crystal & space group & system & method & calculated energy band gap [eV] & experimental value \\
\hline
Ba2La4SO7 & R3m & +4.5% biaxial strain in the (0001) plane, other dimensions held & DFT-HSE06 & 4.42 & - \\
PtPd$_{2}$V & No. 123 & -1.6% biaxial strain in the (100) plane & HISS & 0.00 & - \\
tetradymite Bi$_{2}$Te$_{2}$S & - & +3.38% shear strain between [1-100] and [0001] & GW (G0W0 from HSE06) & 0.81 & unstrained Bi2Te2S (R-3m): band gap = 0.22 eV (polycrystal, from the Seebeck coefficient against temperature) \\
Be$_{2}$SiGeP$_{3}$Sb & No. 1 & - & r²SCANh & 1.11 & - \\